Simulation summary

When hexagonal Li-Pd compound LiPd (P$\bar{6}$m2) is calculated with phonons alone in PBEsol, at 300 K, the mean free path of electrons at 300 K is 32.0 nm.
When antiperovskite Ca3BiN (Pm-3m) is calculated with AMSET (on r2SCAN's bands), the mobility of electrons in the photodiode is 137.8 cm²/(V s) and the mobility of holes in the photodiode is 362.4 cm²/(V s).
We ran r2SCAN's bands fitted to HSE06's (with spin-orbit coupling) on monoclinic Cu$_2$Al$_2$TeSe$_3$ (C2) and found that its band gap of the bands used, in HSE06 with spin-orbit coupling is 2.06 eV.
When orthorhombic Ba$_3$In$_2$Te$_2$S$_4$ (Imm2) (temperature: 300) is calculated with r²SCAN, the lattice thermal conductivity along c at 300 K by the Boltzmann equation in r2SCAN is 0.78 W/(m K).
When CuPt-ordered InGaP2 (R3m) is calculated with Boltzmann equation in r2SCAN+rVV10, the share of the lattice thermal conductivity that is tunnelling between modes at 300 K by the Boltzmann equation in r2SCAN is 0.20 %, the ratio of the best direction's lattice thermal conductivity to the worst's at 300 K by the Boltzmann equation in r2SCAN is 1.11, the lattice thermal conductivity in its worst direction at 300 K by the Boltzmann equation in r2SCAN is 41.60 W/(m K), the mean width of the phonons, as a share of their frequency, at 300 K by the Boltzmann equation in r2SCAN is 0.46 % and the mean lattice thermal conductivity in r2SCAN with dispersion forces at 300 K is 44.7 W/(m K).
We ran Boltzmann equation in r2SCAN+U on NiAu2GeO4 (P2/c) (temperature: 300) and found that its mean width of the phonons, as a share of their frequency, in r2SCAN+U at 300 K is 1.1 % and its share of the lattice thermal conductivity that is tunnelling between modes at 300 K by the Boltzmann equation in r2SCAN+U is 2.11 %.
We ran r²SCAN on Ag2MgSnS4 (P-42m) and found that its density is 4.24 g/cm³, its energy above competing phases is 22 meV/atom and its cohesive energy is 3.47 eV/atom.
We ran r2SCAN, for the best-conducting or the mean polarisation on hexagonal Sc-Al compound Sc$_3$Al (P6$_3$/mmc) (remark: above a zero of ε1 at 0.58 eV that is too damped to count) and found that its energy of the lowest plasmon for the best-conducting or the mean polarisation is 13.57 eV.
We ran PBEsol, with HSE06's band energies on tetragonal silver copper titanium sulfide Ag$_2$Cu$_2$TiS$_4$ (I$\bar{4}$2m) (remark: not converged) and found that its electron mobility from full matrix elements, along the best axis is 52 cm²/(V s), its momentum relaxation time of holes is 36 fs, its hole mobility along c, where the crystal is tetragonal, trigonal or hexagonal is 77 cm²/(V s), its hole mobility from full matrix elements, along the best axis is 77 cm²/(V s), its weighted hole mobility, the mobility times the density-of-states mass to the power 3/2 is 190 cm²/(V s) and its hole mobility in the basal plane, where the crystal is tetragonal, trigonal or hexagonal is 38 cm²/(V s).
We ran r2SCAN+rVV10 on the (11$\bar{2}$0) face of rhombohedral praseodymium samarium sulfide PrSmS$_3$ (R$\bar{3}$) and found that its surface energy is 0.85 J/m².
We ran PBE0 on tetragonal aluminum tantalum oxide AlTa$_2$O$_6$ (P4$_2$/mnm) and found that its theoretical band gap is 2.21 eV.
When Sb2TeS2 (R-3m) is calculated with strained cells' levels (r2SCAN, without spin-orbit coupling), the holes' deformation potential is 4.0 eV.
We ran r²SCAN on cubic U-Mn compound UMn (I2$_1$3) and found that its formation energy is 0.10 eV per atom.
When rhombohedral InGaAsP (R3m) is calculated with HSE06, the theoretical band gap is 1.11 eV.
We ran HSE06 on alpha-aluminium fluoride and found that its theoretical least direct gap is 10.52 eV. As measured, AlF3 (R-3c) has a band gap of 11.0 eV (approximate value).
When M'-LuTaO4 (P2/c) (temperature: 300) is calculated with Boltzmann equation in r2SCAN+U, the mean lattice thermal conductivity in r2SCAN+U at 300 K is 4.79 W/(m K), the lattice thermal conductivity in its worst direction at 300 K by the Boltzmann equation in r2SCAN+U is 3.02 W/(m K), the ratio of the best direction's lattice thermal conductivity to the worst's at 300 K by the Boltzmann equation in r2SCAN+U is 2.01, the mean width of the phonons, as a share of their frequency, at 300 K by the Boltzmann equation in r2SCAN+U is 2.27 % and the share of the lattice thermal conductivity that is tunnelling between modes at 300 K by the Boltzmann equation in r2SCAN+U is 7.10 %.
When tetragonal Mo-Ni compound MoNi$_8$ (I4/mmm) is calculated with r²SCAN, the bulk modulus is 234 GPa.
We ran HSE06 on scheelite-type barium tungstate (I4$_1$/a) (temperature: 300) and found that its lattice thermal conductivity along c at 300 K by the Boltzmann equation in HSE06 is 1.94 W/(m K). In the lab, BaWO4 (I41/a) shows a thermal conductivity of 2.26 W/(m K) (along c, at 323 K, by the laser flash method, on a single crystal).
When hexagonal Zr$_3$Mo$_3$P$_2$N (P$\bar{6}$2m) is calculated with r²SCAN, the London penetration depth without defects in r2SCAN, with any correction for spin-orbit coupling is 105 nm, the coherence length without defects in r2SCAN, with any correction for spin-orbit coupling is 407 nm, the product of λ and the phonons' mean square energy in r2SCAN, with any correction for spin-orbit coupling is 253 meV² and the logarithmic mean energy of the phonons that couple in r2SCAN, with any correction for spin-orbit coupling is 20.6 meV.
We ran r²SCAN on the (01$\bar{1}$2) face of trigonal manganese indium germanide Mn$_2$In$_2$Ge (P$\bar{3}$m1) and found that its surface energy is 0.81 J/m².
We ran r²SCAN on orthorhombic barium calcium magnesium phosphide BaCaMgP$_2$ (Cmc2$_1$) and found that its density is 3.30 g/cm³, its energy above competing phases is -26 meV/atom and its cohesive energy is 3.79 eV/atom.
When triclinic Na$_3$LiTeO$_5$ (P$\bar{1}$) is calculated with Boltzmann equation in the hybrid HSE06, the share of the lattice thermal conductivity that is tunnelling between modes at 300 K by the Boltzmann equation in HSE06 is 13.39 %, the ratio of the best direction's lattice thermal conductivity to the worst's at 300 K by the Boltzmann equation in HSE06 is 1.49, the lattice thermal conductivity in HSE06 at 300 K in the worst direction is 2.26 W/(m K), the mean width of the phonons, as a share of their frequency, at 300 K by the Boltzmann equation in HSE06 is 3.13 % and the mean lattice thermal conductivity at 300 K by the Boltzmann equation in HSE06 is 2.95 W/(m K).
We ran r²SCAN on rhombohedral Sc$_2$PS (R$\bar{3}$m) and found that its net magnetic moment is 0.00 μB per atom.
We ran HSE06 on tetragonal Zr$_3$GeO$_8$ (I$\bar{4}$2m) and found that its theoretical least direct gap is 5.92 eV.